First-principles data

MACE-MPA-0 (machine-learned potential) run on ordered CoNiSn₀.₅Si₀.₅ [Pmc2₁, No. 26], (1,1) superlattice finished: elastic Debye temperature = 377.1 K
LDA run on FeNbV [Pmmn, No. 59], (2,2) superlattice finished: elastic Debye temperature = 429.3 K
PET-OMAD-S (machine-learned potential) run on AuPbY₂ [P2₁/m, No. 11] finished: elastic Debye temperature = 203.1 K
MACE-MPA-0 (machine-learned potential) run on Co₂GaSr [Pmmn, No. 59] finished: elastic Debye temperature = 235.1 K
MACE-MPA-0 (machine-learned potential) run on Ba2Mg4CoPt [Amm2], 1 + 1 superlattice finished: elastic Debye temperature = 236.3 K
GFN1-xTB (tight binding) run on Si2SnGe [P-4m2], 1 + 1 superlattice finished: elastic Debye temperature = 286.2 K
r2SCAN run on O₄RuW [Cmmm, No. 65], (1,1) superlattice finished: elastic Debye temperature = 518.5 K
MACE-MPA-0 (machine-learned potential) run on AlCr₅GaMo [Pmm2, No. 25], (1,1) superlattice finished: elastic Debye temperature = 533.2 K
PBEsol+U run on CsO₂Sc [R3̄m, No. 166] finished: elastic Debye temperature = 426.8 K
r2SCAN run on marcasite-type N₂Ru finished: elastic Debye temperature = 755.9 K
PET-OMat-S (machine-learned potential) run on Cu₂PdTa [Pmmn, No. 59] finished: elastic Debye temperature = 328.2 K
PET-OMat-S (machine-learned potential) run on ordered PtPdSi₀.₅Ge₀.₅ [P4mm, No. 99], (1,1) superlattice finished: elastic Debye temperature = 231.2 K
SevenNet-l3i5 (machine-learned potential) run on N₄OSSi₄ [Cm, No. 8] finished: elastic Debye temperature = 767.9 K
EAM (force field) run on Co₂Cu₃Pt [Amm2, No. 38] finished: elastic Debye temperature = 314.9 K
MACE-MPA-0+D3(BJ) (machine-learned potential) run on AuLa₂LiO₂STe [Pmm2, No. 25], (1,1) superlattice finished: elastic Debye temperature = 258.6 K
MACE-MPA-0+D3(BJ) (machine-learned potential) run on As₂O₆U [C2/m, No. 12] finished: elastic Debye temperature = 287.5 K
rVV10 run on PdSeTe [P3m1, No. 156], (1,1) superlattice finished: elastic Debye temperature = 192.3 K [observed: PdSeTe (alloy, CdI2-type 1T, Se/Te disordered, P-3m1): Debye temperature = 213 K (calorimetric, specific heat)]
PET-MAD-S 1.6 (machine-learned potential) run on ordered YSn₀.₅Ge₀.₅ [Amm2, No. 38], (1,1) superlattice finished: elastic Debye temperature = 305.4 K
PBEsol run on AsCa₂PPbSn [Pm, No. 6], (2,2) superlattice finished: elastic Debye temperature = 241.3 K
PET-OMat-S (machine-learned potential) run on GaMo₃RhV₃ [R3, No. 146], (1,1) superlattice finished: elastic Debye temperature = 435.6 K
SevenNet-0 (machine-learned potential) run on Co₂CuIn₄Ni [Pmm2, No. 25] finished: elastic Debye temperature = 174.4 K
PBEsol run on PdPtSb₂Yb₂ [P4̄m2, No. 115], (1,1) superlattice finished: elastic Debye temperature = 218.4 K
PET-OMat-S (machine-learned potential) run on Ni₂PdPtSi₂ [P4mm, No. 99], (1,1) superlattice finished: elastic Debye temperature = 355.8 K
MACE-MPA-0 (machine-learned potential) run on ordered CeCoSi₀.₅Ge₀.₅H [P4mm, No. 99], (1,1) superlattice finished: elastic Debye temperature = 387.3 K